[r2SCAN meta-GGA] CrNb6 [C2/m, No. 12], uniaxial strain ε = -0.5% along [100]: cell volume per atom = 17.1 Å³/atom
[EAM (force field)] PdTa [P4/mmm, No. 123] (remark: doubtful: it relaxed to a cell whose proportions differ from the given one's by over 8%): cell volume per atom = 16.7 Å³/atom
[PET-OMat-S (machine-learned potential)] HfO2 [Pbca, No. 61]: cell volume per atom = 13.2 Å³/atom [expt.: volume = 11.04 Å³/atom (diffraction)]
[r2SCAN meta-GGA] InN3Sc2 [I4/mmm, No. 139]: cell volume per atom = 11.9 Å³/atom
[LAK] AlB3Bi2P2 [Cmm2, No. 35]: cell volume per atom = 18.8 Å³/atom
[PBEsol+D3] ZnSnSb2 [I-42d]: cell volume per atom = 31.0 Å³/atom
[DFT-LDA] ordered Sn0.375Si0.625 [I-42m, No. 121]: cell volume per atom = 24.8 Å³/atom
[HSEsol] HfO4Pt [I4_1md, No. 109]: cell volume per atom = 11.4 Å³/atom
[PET-OMat-S (machine-learned potential)] Al2BInP4 [R3m, No. 160], under 16 GPa pressure: cell volume per atom = 17.1 Å³/atom
[N12] AlAs3Ga2 [I-4m2, No. 119], under biaxial strain of -1% in the (001) plane: cell volume per atom = 22.2 Å³/atom
[MS2] GePb2Sn2 [R-3m, No. 166]: cell volume per atom = 34.5 Å³/atom
[r²SCAN+D3(BJ)-ATM] Ta4Rh3Au5 [Cm]: cell volume per atom = 16.3 Å³/atom